Formula	Space group	Case	Functional	Result	measured
NbNi3	Pmmn	-2% biaxial strain in the (001) plane	DFT-PBE	lattice constant a 4.168 Å; lattice constant b 5.010 Å; lattice constant c 4.637 Å; density 9.226 g/cm³; mean distance to the nearest neighbour 2.500 Å; shortest distance from Nb to its first shell of neighbours 2.510 Å	NbNi3 (Pmmn): a = 4.26, b = 5.116, c = 4.565 Å (diffraction, on the paper's own axes)
Zr2PbBaO6	Pmm2, #25	biaxial ε∥ = +1.5%, (010) plane	DFT-PBE	lattice constant a 4.268 Å; lattice constant b 8.325 Å; lattice constant c 4.312 Å; density 6.753 g/cm³; mean distance to the nearest neighbour 2.190 Å; shortest distance from Ba to its first shell of neighbours 2.880 Å	-
SnC	P63mc, #186	biaxial ε∥ = +3%, (0001) plane	DFT-r2SCAN	lattice constant a 3.676 Å; lattice constant c 11.56 Å; density 6.421 g/cm³; mean distance to the nearest neighbour 2.197 Å; shortest distance from Sn to its first shell of neighbours 2.195 Å; longest distance from Sn to its first shell of neighbours 2.233 Å	-
NiDyGe	Pnma, #62	-	DFT-PBE	lattice constant a 6.925 Å; lattice constant b 4.236 Å; lattice constant c 7.254 Å	a = 6.834, b = 4.197, c = 7.228 Å (12 K, neutron powder diffraction, on the paper's own axes)
HfTiN	Cmmm	-1.2% uniaxial strain along [010]	DFT-PBEsol	lattice constant a 6.977 Å; lattice constant b 7.382 Å; lattice constant c 3.128 Å; density 9.909 g/cm³; mean distance to the nearest neighbour 2.115 Å; shortest distance from Ti to its first shell of neighbours 2.093 Å	-
Mg4Rh6Co3Pd	P63/mmc	-	DFT-PBE	lattice constant a 8.244 Å; lattice constant c 7.447 Å	-
HfTiNb2C2N2	P3m1	-1% uniaxial strain along [11-20]	DFT-r2SCAN	lattice constant a 3.071 Å; lattice constant c 10.72 Å; density 8.862 g/cm³; mean distance to the nearest neighbour 2.194 Å; shortest distance from Hf to its first shell of neighbours 2.227 Å; longest distance from Hf to its first shell of neighbours 2.280 Å	-
Re3B	Cmcm, #63	biaxial ε∥ = -0.75%, (001) plane	DFT-r2SCAN	lattice constant a 2.879 Å; lattice constant b 9.282 Å; lattice constant c 7.341 Å; density 19.28 g/cm³; mean distance to the nearest neighbour 2.219 Å; shortest distance from Re to its first shell of neighbours 2.205 Å	Re3B (Cmcm): a = 2.89, b = 9.313, c = 7.258 Å (diffraction, on the paper's own axes); unstrained Re3B (orthorhombic, Cmcm): density 19.36 g/cm³ (theoretical density from lattice)
Sn2Ge2SSe3	Pm	-	rev-vdW-DF2	lattice constant a 4.414 Å; lattice constant b 3.990 Å; lattice constant c 11.26 Å; density 5.459 g/cm³; mean distance to the nearest neighbour 2.639 Å; β of the conventional cell 90.23 °	-
ordered Hf0.25Zr0.5Ti0.25O2	Pmm2, #25	-	DFT (LDA)	lattice constant a 3.493 Å; lattice constant b 6.992 Å; lattice constant c 5.096 Å; density 7.162 g/cm³; mean distance to the nearest neighbour 1.984 Å; shortest distance from Zr to its first shell of neighbours 1.982 Å	-
In2ScYN4	Cm, #8	biaxial ε∥ = +1%, (100) plane	DFT-r2SCAN	lattice constant a 10.95 Å; lattice constant b 3.361 Å; lattice constant c 5.767 Å; density 6.658 g/cm³; mean distance to the nearest neighbour 2.304 Å; shortest distance from N to its first shell of neighbours 2.232 Å	-
AlCu	P-6m2, #187	-0.75% strain applied along the [0001] axis	DFT-PBE	lattice constant a 2.801 Å; lattice constant c 4.038 Å; density 5.481 g/cm³; mean distance to the nearest neighbour 2.587 Å; shortest distance from Al to its first shell of neighbours 2.587 Å; longest distance from Al to its first shell of neighbours 2.801 Å	unstrained AlCu (body-centered orthorhombic): density 5.13 g/cm³
Sn8AuNi	C222, #21	biaxial ε∥ = +1%, (001) plane	DFT-PBEsol	lattice constant a 6.464 Å; lattice constant b 11.54 Å; lattice constant c 6.388 Å; density 8.400 g/cm³; mean distance to the nearest neighbour 2.720 Å; shortest distance from Au to its first shell of neighbours 2.860 Å	-
hcp Li	-	-	DFT-PBEsol	lattice constant a 3.060 Å; lattice constant c 4.989 Å; density 0.570 g/cm³; mean distance to the nearest neighbour 3.057 Å; shortest distance from Li to its first shell of neighbours 3.057 Å; longest distance from Li to its first shell of neighbours 3.060 Å	a = 3.111 Å (β (A3, hcp), below 78 K), density 0.544 g/cm³ (hcp, 78 K, X-ray diffraction)
Ge2N2O	Cmc21	-	DFT-PBEsol	lattice constant a 9.375 Å; lattice constant b 5.795 Å; lattice constant c 5.143 Å; density 4.500 g/cm³; mean distance to the nearest neighbour 1.804 Å; shortest distance from O to its first shell of neighbours 1.782 Å	a = 9.312, b = 5.755, c = 5.105 Å (diffraction, on the paper's own axes)
hexagonal MnSb	-	-	DFT-PBE	lattice constant a 4.093 Å; lattice constant c 5.600 Å; density 7.223 g/cm³; mean distance to the nearest neighbour 2.747 Å; shortest distance from Mn to its first shell of neighbours 2.747 Å; longest distance from Mn to its first shell of neighbours 2.800 Å	a = 4.12, c = 5.78 Å (NiAs type, composition may deviate from nominal), density 6.9 g/cm³
Ca2BiNbO6	P4/mmm	-	DFT-PBE	lattice constant a 4.240 Å; lattice constant c 8.415 Å; density 5.248 g/cm³; mean distance to the nearest neighbour 2.221 Å	-
cubic SrSnO3	Pm-3m	+1% uniaxial strain along [111]	DFT-PBE	lattice constant a 4.119 Å; density 6.045 g/cm³; mean distance to the nearest neighbour 2.227 Å; shortest distance from Sr to its first shell of neighbours 2.900 Å; longest distance from Sr to its first shell of neighbours 2.925 Å; mean transverse strain -0.259 %	unstrained SrSnO3 (orthorhombic, Pnma): density 6.56 g/cm³ (powder, X-ray density)
NbSe2Br2	C2/m, #12	biaxial ε∥ = +3.6%, (001) plane	PBE+D3(BJ)	lattice constant a 6.840 Å; lattice constant b 12.10 Å; lattice constant c 6.911 Å; density 5.153 g/cm³; mean distance to the nearest neighbour 2.566 Å; shortest distance from Br to its first shell of neighbours 2.791 Å	NbSe2Br2 (C2/m): a = 6.662, b = 11.677, c = 7.083 Å (293 K, X-ray diffraction, on the paper's own axes)
CoAsP	P21, #4	-	DFT-PBE	lattice constant a 5.749 Å; lattice constant b 5.734 Å; lattice constant c 5.813 Å; density 6.315 g/cm³; mean distance to the nearest neighbour 2.270 Å; β of the conventional cell 115.2 °	-
NiPtCoFe	Pmmm, #47	-	DFT-PBEsol	lattice constant a 3.583 Å; lattice constant b 3.609 Å; lattice constant c 3.685 Å; density 12.84 g/cm³; mean distance to the nearest neighbour 2.543 Å	-
Rb3GdO3	I-43m	-	PBE+U	lattice constant a 11.45 Å	-
MnScP	I41md, #109	-	DFT-PBE	lattice constant a 3.724 Å; lattice constant c 41.71 Å	-
ordered Sn0.25Ge0.75S0.25Se0.75	Pm, #6	+3.6% strain applied along the [010] axis	rev-vdW-DF2	lattice constant a 4.291 Å; lattice constant b 4.045 Å; density 5.232 g/cm³; mean distance to the nearest neighbour 2.569 Å; shortest distance from Ge to its first shell of neighbours 2.398 Å; longest distance from Ge to its first shell of neighbours 2.648 Å	-